{"compound": "CdZnS2", "space_group": "P-4m2", "method": "Stillinger-Weber (force field)", "V/N [A^3/atom]": 22}
{"compound": "Sc6Ni16Si7 G-phase", "method": "DFT-PBE", "V/N [A^3/atom]": 13}
{"compound": "TiN", "system": "ε_[110] = +0.75%, uniaxial", "observed": "unstrained TiN (Fm-3m): volume 9.51 Å³/atom (diffraction)", "method": "PET-OMAD-S (machine-learned potential)", "V/N [A^3/atom]": 9}
{"compound": "Sn5S7Se3", "space_group": "P3m1", "system": "P3m1 chemical order, 10% hetero-pairs", "method": "r²SCAN+D3(BJ)", "V/N [A^3/atom]": 24}
{"compound": "Ga4Te3Se", "space_group": "P-6m2", "method": "r²SCAN+D3(BJ)", "V/N [A^3/atom]": 29}
{"compound": "Co4InBi", "space_group": "P-6m2", "method": "MACE-MPA-0 (machine-learned potential)", "V/N [A^3/atom]": 15}
{"compound": "InPS4", "space_group": "I-4", "system": "-1.5% (100) biaxial strain", "observed": "unstrained InPS4 (I-4): volume 23.87 Å³/atom (diffraction)", "method": "DFT-r2SCAN", "V/N [A^3/atom]": 24}
{"compound": "ZnTiCS", "space_group": "R3m", "method": "DFT-r2SCAN", "V/N [A^3/atom]": 17}
{"compound": "vacancy-ordered double perovskite K2OsBr6", "observed": "volume 30.35 Å³/atom (diffraction)", "method": "DFT-PBEsol", "V/N [A^3/atom]": 30}
{"compound": "LiAlCo4Se8", "space_group": "F-43m", "method": "PET-OMat-S (machine-learned potential)", "V/N [A^3/atom]": 19}
{"compound": "Co6HfZr2Si6", "space_group": "C2/m", "system": "-1.6% (001) biaxial strain", "method": "CHGNet 0.3.0 (machine-learned potential)", "V/N [A^3/atom]": 13}
{"compound": "CdZnO2", "space_group": "P3m1", "method": "DFT-PBE", "V/N [A^3/atom]": 15}
{"compound": "Ga3Al3NAs5", "space_group": "Pmm2", "system": "+1.6% biaxial strain in the (001) plane", "method": "DFT-PBE", "V/N [A^3/atom]": 22}
{"compound": "TaNb4CrN6", "space_group": "P3m1", "system": "ε_[11-20] = +1.6%, uniaxial", "method": "DFT-r2SCAN", "V/N [A^3/atom]": 11}
{"compound": "Hf3Zr3O2", "space_group": "C2", "system": "-2% (001) biaxial strain", "method": "SevenNet-l3i5 (machine-learned potential)", "V/N [A^3/atom]": 18}
{"compound": "TiMoN2", "space_group": "R-3m", "system": "under 3 GPa pressure", "method": "DFT-r2SCAN", "V/N [A^3/atom]": 10}
{"compound": "Cs2MnS2", "space_group": "Ibam", "observed": "volume 33.54 Å³/atom (diffraction)", "method": "DFT-PBEsol", "V/N [A^3/atom]": 32}
{"compound": "GeSnO4", "space_group": "Cmmm", "system": "ε_[010] = -3%, uniaxial", "method": "DFT-PBEsol", "V/N [A^3/atom]": 11}
{"compound": "zinc-blende AlN", "observed": "AlN (P63mc): volume 10.43 Å³/atom (diffraction)", "method": "DFT (LDA)", "V/N [A^3/atom]": 10}
{"compound": "Hf2ZrTiN4", "space_group": "Pmm2", "system": "+1% (001) biaxial strain", "method": "DFT-PBE", "V/N [A^3/atom]": 12}
{"compound": "Zr5Sn3Se", "space_group": "P6_3/mcm", "system": "-0.8% (0001) biaxial strain", "method": "PET-OMAD-S (machine-learned potential)", "V/N [A^3/atom]": 21}
{"compound": "HfSn2SiO8", "space_group": "Cmmm", "system": "-1.5% (001) biaxial strain", "method": "DFT-PBE", "V/N [A^3/atom]": 11}
{"compound": "Er8CoGa3", "space_group": "P6_3mc", "method": "DFT-PBE", "V/N [A^3/atom]": 24}
{"compound": "CaCN2", "space_group": "R-3m", "system": "-0.5% (0001) biaxial strain", "observed": "unstrained CaCN2 (R-3m): volume 14.54 Å³/atom (diffraction)", "method": "DFT-PBEsol", "V/N [A^3/atom]": 14}